Simulation summary

Q: What does r2SCAN give for Pt2Zr5N4 (P-3m1)?
A: The volume per atom is 13.9 A^3/atom.

Q: What does r2SCAN give for V2O5 (vanadium pentoxide) (I4/m)?
A: The volume per atom is 16.9 A^3/atom.
Experiment gives V2O5 (Pmmn) a volume of 12.80 Å³/atom (292 K, diffraction).

Task: estimate the HSEsol result for ZnBeSe2 (Pmc21).
Answer: volume per atom 19.4 A^3/atom

Q: What does r²SCAN+D4 give for AsTe2 (C2/m)?
A: The volume per atom is 29.7 A^3/atom.

Q: What does HSE06 give for Be2Al2O5 (C222_1)?
A: The volume per atom is 7.9 A^3/atom.

Task: estimate the r2SCAN result for Sc3CO2 (Immm).
Answer: volume per atom 11.6 A^3/atom

Q: What does r2SCAN give for SrHf3N4 (R-3m)?
A: The volume per atom is 12.8 A^3/atom.

Task: estimate the r²SCAN+rVV10 result for NaSc2Mg2B6 (P-6m2).
Answer: volume per atom 12.6 A^3/atom